- Ti2Fe3Ga (P63/mmc): PBE (remark: doubtful) cell length a 4.830 Å, cell parameter along the c axis 7.881 Å, ρ 6.946 g/cm3, nearest-neighbor distance averaged over all atoms 2.504 Å, average distance between Fe and its 12 nearest neighbours 2.623 Å
- vacancy-ordered double perovskite Rb2TeCl6, neutral chlorine monovacancy, simulation box of 36 atoms: PBEsol0 (remark: doubtful) calculated width of the largest electronic gap close to EF 2.396 eV [experiment: undoped Rb2TeCl6 (Fm-3m): optical gap = 2.38 eV (300 K, diffuse reflectance)]
- Sr2CdSi2O7 (P-421m): LAK atomic volume 15 Å3/atom
- ordered CdSe0.5Te0.5 (P-4m2), neutral interstitial tellurium, relative to the pure elements, supercell of 32 atoms: SevenNet-l3i5+D3(BJ) (machine-learned potential) formation energy E_f 1.2 eV
- WP2 (Cmc21), (010) surface, 11.1 Å film: PBE WF 4.9 eV
- Si5C3 (P-43m): PBE atomic volume 13 Å3/atom
- Si3CGe2(11-20) surface (P3m1), t_film = 7.3 Å: PBEsol nearest-neighbor distance averaged over all atoms 2.142 Å, distance between the top and bottom atomic planes of the slab 6.842 Å, shortest nearest-neighbor distance 1.822 Å
- ordered Sb2Se1.5S1.5 (P2/m), 2D sheet, 2-layer: HSE06 calculated smallest direct gap 0.702 eV [experiment: Sb2Se1.5S1.5 (alloy, Pnma): band gap = 1.33 eV (nanostructure, optical absorption)]
- HfOS (P213), phosphorus on the sulfur site, 1 out of 8: PBEsol calculated width of the largest electronic gap close to EF 1.910 eV, calculated ε(lowest unoccupied) − ε(highest occupied) 0.000 eV
- ordered In0.5Al0.5Se0.5Te0.5 (P3m1), antimony on the selenium site (next to 3 Al), dopant: Sb, 25%: rev-vdW-DF2 cell length a 4.104 Å, cell parameter along the c axis 16.98 Å, average distance from the dopant site to its 3 nearest neighbors 2.659 Å, atomic volume change ΔΩ/Ω0 1.511 %
- MgBi2O6 (P42/mnm), (100) surface, 9.7 Å film: r²SCAN0 calculated band gap 2.8 eV [experiment: MgBi2O6 (P42/mnm): band gap = 1.8 eV (approximate, n-type conducting)]
- Mg2ZrO4 (I-42d): PBE calculated width of the largest electronic gap close to EF 3.682 eV, calculated ε(lowest unoccupied) − ε(highest occupied) 3.682 eV
- wurtzite AlP (P63mc), (11-20) surface, 15.5 Å film: LDA electron affinity χ 3.8 eV
- NbPO5 (P4/nmm), neutral Nb vacancy, 28-atom cell: PBEsol net μ_spin per cell 5 Bohr magnetons, max. atomic spin moment ms 1.286 Bohr magnetons
- Al2NP(11-20) surface (P3m1), t_film = 3.5 Å: r2SCAN surface energy σ 0.4 J/m²
- Si-III, neutral silicon vacancy, relative to the pure elements, supercell of 32 atoms: LDA (remark: doubtful: it includes the strain energy of another functional's geometry) formation energy E_f 2.1 eV [experiment: Si (Fd-3m): vacancy formation energy = 4 eV (high-purity bulk, annealed in hydrogen)]
- Ga2AlNP2(100) surface (Imm2), t_film = 7.3 Å: WC calculated smallest direct gap 0.417 eV
- ordered Ge0.5Si0.5O2(010) surface (P21/c), t_film = 4.3 Å: HSE06@PBE calculated smallest direct gap 5.009 eV
- Al4C2Si(11-20) surface (R-3m), t_film = 3.6 Å: vdW-DF-cx (remark: doubtful: it includes the strain energy of another functional's geometry) surface energy σ 1.5 J/m²
- CoNiSi4 (R-3m), manganese on the nickel site, 1 out of 4: PBEsol ΔE_sub 0.9 eV
- rutile NiF2, neutral hydrogen at an interstitial site, F-rich limit, 24-atom supercell: SCAN (remark: doubtful: it includes the strain energy of another functional's geometry) formation energy E_f 2.6 eV
- ordered Mg0.375Zn0.625S (Pm): r2SCAN (remark: doubtful: it includes the strain energy of another functional's geometry) formation energy -1.2 eV/atom
- TiBr3Cl (P2): vdW-DF-cx energy relative to the composition-weighted average of TiCl4 and TiBr4 in their P2/c forms 3.347 meV atom⁻¹
- ordered PtGe0.5Si0.5 (Pmn21): PET-OMat-S (machine-learned potential) (remark: without LO-TO splitting) ω_max(Γ) 385 1/cm
- ordered Zr0.5Ti0.5Si2(110) surface (F222), t_film = 4.3 Å: PBEsol nearest-neighbor distance averaged over all atoms 2.461 Å, distance between the top and bottom atomic planes of the slab 2.994 Å, shortest nearest-neighbor distance 2.386 Å
- wurtzite InN(11-20) surface, t_film = 3.6 Å: PBE E_vac − E_VBM 5.4 eV
- InAlN2 (Cm), (010) surface, 8.3 Å film: HSE06@PBE E_vac − E_VBM 6.1 eV
- TaMoSe3Te (P3m1): LDA (remark: doubtful) D(E) averaged from about 0.4 eV below to about 0.4 eV above EF 0.439 states/eV per atom
- ZnP2O6 (C2/c), (001) surface, 4.7 Å film: RPBE calculated band gap 3.0 eV
- Sc2AlN3(001) surface (Cmcm), t_film = 4.3 Å: LAK (remark: doubtful: it includes the strain energy of another functional's geometry) surface energy σ 1.0 J/m²
- MnFeTe2 (P-3m1): LDA Fermi-surface average of vF 2.923 10⁵ m/s, max. atomic spin moment ms 3.987 Bohr magnetons
- Hg2MgS2Se (I-4m2), (100) surface, 4.2 Å film: HSE03 E_vac − E_VBM 6.0 eV